| Crystal | Space group | System | expt. | Method | Result |
|---|---|---|---|---|---|
| Cr₂NbVO₈ | Pmmm | - | - | DFT-HSE06 | maximum local spin moment 2.808 μ_B |
| V₂ClI₅ | Amm2 | - | - | DFT-HSE06 | maximum local spin moment 1.995 μ_B |
| CoPtBr₆ | C2/m | antiferromagnetic order between adjacent (001) planes | - | TASK | maximum local spin moment 2.643 μ_B |
| rokühnite (H₄FeO₂Cl₂) | - | +3% uniaxial deformation along [001] | - | B3LYP | maximum local spin moment 3.639 μ_B |
| CuMnO2 | P-1 | +2% uniaxial strain along [100] | unstrained CuMnO2 (triclinic low-temperature crednerite (C-1 setting), P-1): ordered moment = 3.03 μB (for Mn, 4 K, neutron powder diffraction) | DFT-HSE06 | maximum local spin moment 3.782 μ_B; E(ε) − E(0) 3.281 meV atom⁻¹; uniaxial stress σ (positive in tension) 4.864 GPa |
| NaCrSe₂ | P3̄m1 | P = 1.5 GPa | NaCrSe2 (R-3m) at ambient pressure: ordered moment = 2.3 μB (for Cr, neutron diffraction) | DFT-HSE06 | maximum local spin moment 3.142 μ_B |
| cubic perovskite KMnCl₃ | - | biaxially strained by -3% in the (111) plane, cell otherwise fixed | unstrained KMnCl3 (α, Pnma): ordered moment = 4.6 μB (for Mn) | DFT-PBEsol | maximum local spin moment 4.093 μ_B; mean in-plane stress (negative in compression) -3.068 GPa |
| AgMnS₂ | P6₃/mmc | - | - | DFT-HSE06 | maximum local spin moment 2.116 μ_B |
| SrMnCl4 | P2/m | spins up-up-down | - | DD-r2SCANH | maximum local spin moment 4.635 μ_B |
| Cu₂CoSnSe₄ | I4̄2m | - | - | HSEsol | maximum local spin moment 2.495 μ_B |
| Eu₃Sn₂Se₂Te₃ | C2/m | - | - | DFT-r2SCAN | maximum local spin moment 6.552 μ_B |
| Ba₂Fe₂O₅ | P4/mmm | up-up-down-down spin configuration | BaFeO2.5 (monoclinic vacancy-ordered perovskite, P21/c): ordered moment = 3.8 μB (for Fe, 300 K, neutron powder diffraction) | MS-PBEl | maximum local spin moment 3.604 μ_B |
| MgCdCoAs₂O₈ | P1 | (001) biaxial strain, ε = +0.8% | - | r2SCANh | maximum local spin moment 2.734 μ_B |
| alpha-MnMoO4-type CrVO₄ | - | P = 4.5 GPa | CrVO4 (Cmcm) at ambient pressure: ordered moment = 2.1 μB (powder, for Cr, 4.2 K, low-resolution neutron diffraction) | LDA+U | maximum local spin moment 2.715 μ_B |
| ZnMoCl₆ | R3̄ | - | - | DFT-HSE06 | maximum local spin moment 1.705 μ_B |
| TiVF₆ | I4/mmm | using the ZrVF₆ cell parameters | - | DFT-PBEsol | maximum local spin moment 2.355 μ_B |
| Ca3GdNP2 | Immm | - | - | DFT-r2SCAN | maximum local spin moment 6.766 μ_B |
| Ca₂VO₄ | Pbam | antiferromagnetic order between adjacent (010) planes | - | r2SCAN+SOC | maximum local spin moment 1.012 μ_B; maximum absolute m_orb over all atomic sites 0.020 μ_B; relative energy vs. FM start 0.12 meV per V atom |
| LiCrSe2 | P-3m1 | - | - | r2SCAN0 | maximum local spin moment 3.212 μ_B |
| NaPrRuH6 | F-43m | - | - | DFT-HSE06 | maximum local spin moment 1.904 μ_B |
| TiMn₂Pt | P4/mmm | 90° spin spiral | - | DFT (LDA) | maximum local spin moment 1.747 μ_B; energy difference ΔE with respect to the FM-initialised solution -2.494 meV per Mn atom |
| KMnVF₆ | P312 | (0001) biaxial strain, ε = -3% | - | LDA+U | maximum local spin moment 4.539 μ_B |
| CrIBr2 | C2 | spins alternating (001) planes | - | rVV10 | maximum local spin moment 2.904 μ_B; energy relative to the FM-initialized state 0.84 meV per Cr atom |
| U₃O₈ | Cmmm | relaxed from Cmmm | - | OFR2 | maximum local spin moment 0.762 μ_B |